{"formula": "sudburyite (PdSb)", "sg": "P63/mmc", "case": "wavelength: 633, thickness: 10", "xc": "PBEsol, from the optical spectrum", "plasma frequency ωp of the free electrons [eV]": 6.77}
{"formula": "CrZn₃O₆", "sg": "P1̄", "xc": "r²SCAN+rVV10", "density [g/cm³]": 5.04, "formation energy ΔEcp relative to the most competing phases [meV atom⁻¹]": 51, "cohesive energy per atom [eV/atom]": 4.29}
{"formula": "BeAg₂GeO₄", "sg": "I4̄", "xc": "HSE", "theoretical Eg [eV]": 2.19}
{"formula": "CuSrSeF", "sg": "P4/nmm", "xc": "r²SCAN", "heat of formation [eV/atom]": -2.26}
{"formula": "N₂O", "sg": "Pnma", "case": "(012) slab", "xc": "r²SCAN+rVV10", "E_surf [J m⁻²]": 0.11}
{"formula": "BaZn2(BO3)2", "sg": "P212121", "xc": "r²SCAN", "heat of formation [eV/atom]": -2.44}
{"formula": "Ni2In-type CaF2", "sg": "P63/mmc", "xc": "r²SCAN+rVV10", "heat of formation [eV/atom]": -4.11, "observed": "CaF2 (fluorite, Fm-3m): formation enthalpy = -1219.6 kJ/mol (298.15 K)"}
{"formula": "Ni3AlO6", "sg": "P-3m1", "case": "(0001) surface", "xc": "r²SCAN", "workfunction [eV]": 5.07}
{"formula": "MoFeCa₂O₆", "sg": "P2₁/c", "xc": "r²SCAN", "remark": "without scattering by electrons or spins", "r2SCAN-BTE κl ∥ a at 300 K [W/mK]": 4.78, "lattice contribution to the thermal conductivity along b at 300 K (Boltzmann transport, r2SCAN meta-GGA) [W/mK]": 4.51, "κL along c at 300 K (r2SCAN-BTE) [W/mK]": 5.16, "isotope-pure κph at T = 300 K, averaged over directions (BTE, r2SCAN) [W/mK]": 4.95, "r2SCAN Boltzmann-transport lattice thermal conductivity κl along the best-conducting direction at 300 K [W/mK]": 5.47}
{"formula": "CdCN₂", "sg": "R3̄m", "xc": "r²SCAN, Reuss's bound at 300 K", "Reuss bulk modulus KR at 300 K (r2SCAN) [GPa]": 86.3}
{"formula": "Mo₄Y₂O₁₅", "sg": "P2₁/c", "xc": "HSE", "theoretical Eg [eV]": 4.80, "observed": "band gap = 3.5 eV (monoclinic, powder, UV-vis diffuse reflectance)"}
{"formula": "Ni₄SmAs₂", "sg": "P4₂/mnm", "case": "(211) slab, spin-unpolarized", "xc": "r²SCAN", "workfunction [eV]": 4.09}